DFT results

| Crystal | Space group | Case | Functional | Remark | Result | experiment |
|---|---|---|---|---|---|---|
| ZnZr2 | #12 | lattice parameters set to Zr2Au values | GGA-PBEsol | - | DOS within ~0.4 eV of E_F 0.926 states/eV per atom; maximum phonon frequency at Γ (simulation cell) 205.4 cm^-1 | - |
| Al2Ga2As3Sb | #5 | ε_biax = -2% in the (001) plane | r2SCAN+rVV10 | - | energy relative to the unstrained structure 8.249 meV atom⁻¹; mean biaxial stress (tension positive) -2.797 GPa | - |
| AuAgBa2P2 | #187 | - | r2SCAN+SOC | doubtful: the average over energy may be far from the value at the Fermi level itself, and can even change the other way | DOS within ~0.2 eV of E_F 0.030 states/eV per atom | - |
| Cs2AuH5 | I4mm | - | r²SCAN | - | lattice parameter along the a axis 6.278 Å; c 9.412 Å; crystallographic density D_x 4.188 g cm⁻³; ⟨d_NN⟩ 2.053 Å | - |
| Na3LiSe2 | P-4m2 | - | r²SCAN | - | conduction-band effective mass 0.27 m0 | - |
| Ga4AlN4P | #8 | - | GGA-PBEsol | - | cell volume per atom 13 Å³/atom | - |
| HfNi2As2 | P-3m1 | - | PET-OMat-S (machine-learned potential) | - | heat of formation -0.5 eV atom⁻¹ | - |
| In2AlP2Sb | P3m1 | on the lattice of In2GaP2Sb | r²SCAN | without LO-TO splitting | highest phonon wavenumber at q = 0 (without LO–TO splitting) 352 cm^-1 | - |
| Al3Cd3SbAs2Se3 | #8 | - | r²SCAN | - | directionally averaged hole effective mass (harmonic mean) 0.245 m0; maximum phonon frequency at Γ (simulation cell) 342.5 cm^-1; enthalpy of mixing ΔH_mix from the R3m end members CdAlAsSe and CdAlSbSe 0.234 meV atom⁻¹ | - |
| W2CGe | #160 | - | HSE | doubtful: it includes the strain energy of another functional's geometry | heat of formation 0.2 eV atom⁻¹ | - |
| InZr4B2S | #187 | - | GGA-PBEsol | - | C33 218.4 GPa; C44 76.99 GPa; Poisson's ratio (Hill) 0.241; aggregate compressional wave velocity V_P 5.972 km/s; transverse sound velocity v_t of the polycrystalline aggregate 3.487 km/s; Debye temperature from elastic constants 442.7 K | - |
| HfPdGe | P63mc | - | GGA-PBEsol | - | bulk resistivity at room temperature 56 μΩ-cm | - |
| Hf2CaSrO6 | #26 | - | HSE | - | calculated min. direct gap 6.000 eV | - |
| SbNO | #9 | (001) in-plane biaxial strain of +1%, no out-of-plane cell relaxation | DD-r2SCANH | - | calculated electronic band gap 3.7 eV | - |
| CaAg2Ge2 | I4/mmm | - | GGA-PBEsol | - | cell volume per atom 20 Å³/atom | volume = 20.49 Å³/atom (diffraction) |
| Cd3AsBr2Cl | Pm | on the lattice of Cd3SbBr2Cl | r²SCAN | - | lowest zone-center optical phonon frequency (negative if imaginary) 30.87 cm^-1 | - |